First-principles data

* orthorhombic MgO$_2$Zn (Pmmn, No. 59): HSE06@PBE calculated band-gap energy 4.3 eV [experimental value: MgO2Zn (alloy, P63mc): band gap = 4.5 eV (film)]
* MnS$_2$Zn, thin (110)-oriented layer, about 7 Å thick ({100} on the underlying cubic axes), with Mg for the outermost Mn: LDA (remark: doubtful) spin polarization near the Fermi level 18.85 %
* baddeleyite O$_2$Ti: GGA-PBE calculated band-gap energy 2.3 eV [experimental value: O2Ti (phase not stated): band gap = 3.2 eV (pure)]
* tetragonal Ga$_2$NbSc (P4/mmm, No. 123), (110) slab, 8.2 Å film: GGA-PBEsol E$_{vac}$ − E$_F$ 3.8 eV
* ilmenite-type LiNbO$_3$, (10$\bar{1}$1) slab, 17.3 Å film: r2SCAN+D3(BJ) EA 3.6 eV [experimental value: LiNbO3 (R3c): electron affinity = 1.5 eV]
* MnP-type GePd (Pnma, No. 62), (100) slab, 8.6 Å film: optB88-vdW N(E) within ~0.2 eV of E$_F$ 0.390 states/eV per atom
* monoclinic S$_2$Se$_2$SnZr (Pm, No. 6), 2D form, 2 layers: r2SCAN+D3(BJ) average nearest-neighbor distance ⟨d$_{NN}$⟩ 2.595 Å, thickness between the outermost atoms 9.313 Å, mean layer spacing 6.118 Å
* monoclinic O$_5$TaV (P2$_1$/m, No. 11), (010) slab, 3.7 Å film: HSE calculated lowest direct bandgap 3.365 eV
* orthorhombic MoTi (Cmmm, No. 65), (010) slab, 11.7 Å film: GGA-PBEsol (remark: doubtful: it includes the strain energy of another functional's geometry) surface energy per unit area 2.5 J/m2
* monoclinic Ge$_4$PbSiSn$_2$ (Pm, No. 6): BLYP N(E) within ~0.4 eV of E$_F$ 0.114 states/eV per atom
* AlBNSb (P-6m2): PBE+D3(BJ) lattice parameter a 3.468 Å, ρ$_{calc}$ 4.511 g/cm³, average nearest-neighbor distance ⟨d$_{NN}$⟩ 2.002 Å, average distance d$_{avg}$ from Sb to the 3 nearest atoms 2.002 Å
* Janus PtSSe (P3m1, No. 156): PET-OMAD-S (machine-learned potential) (remark: doubtful: it includes the strain energy of another functional's geometry) ΔE$_f$ -0.4 eV per atom
* MgAl5 (C2/m), (010) surface, 4.4 Å film: GGA-PBEsol E$_{vac}$ − E$_F$ 4.1 eV
* hexagonal As$_2$S$_3$Y$_4$ (P$\bar{6}$m2, No. 187), substitutional Sr impurity at the Y site (10-fold site), 1 in 12: r²SCAN (remark: doubtful: it includes the strain energy of another functional's geometry) energy of substitution 1.1 eV
* tetragonal In$_2$N$_5$Sc$_3$ (I4/mmm, No. 139): LDA hole conductivity effective mass (directional harmonic mean) 0.514 m_0
* Ce2ZrO6 (P-3m1): HSE calculated lowest direct bandgap 3.314 eV
* NiAs-type PtSb (P6$_3$/mmc, No. 194), (10$\bar{1}$0) slab, 14.6 Å film: PET-OMAD-S (machine-learned potential) surface energy per unit area 0.7 J/m2
* ZrTe2O8 (P-3m1): PBE+D3(BJ) (remark: doubtful) hole conductivity effective mass (directional harmonic mean) 3.673 m_0
* ilmenite-type LiAsO3 (R-3), Bi substituting for As, 1 in 8: MACE-MPA-0 (machine-learned potential) energy of substitution 2.2 eV
* ClKO$_4$, thin (001)-oriented layer, about 7 Å thick, with S for the outermost O: GGA-PBE EA 3.9 eV
* monoclinic NbS$_5$SeW$_2$ (Cm, No. 8), 2D form, 2 layers: MS2 (remark: doubtful) E$_{vac}$ − E$_F$ 5.8 eV
* monoclinic AlIn$_2$PSb$_2$ (Cm, No. 8), (010) slab, 8.8 Å film: HSE calculated lowest direct bandgap 1.774 eV
* rhombohedral BiSbTe$_3$ (R3m, No. 160): PBEsol+D3 (remark: doubtful: it includes the strain energy of another functional's geometry) ΔE$_f$ -0.2 eV per atom
* monoclinic MoSeTe (Cm, No. 8): rev-vdW-DF2 lattice parameter a 27.95 Å, lattice parameter b 3.425 Å, cell length c 5.928 Å, ρ$_{calc}$ 7.247 g/cm³, average nearest-neighbor distance ⟨d$_{NN}$⟩ 2.607 Å, interaxial angle β in the conventional cell 102.2 degrees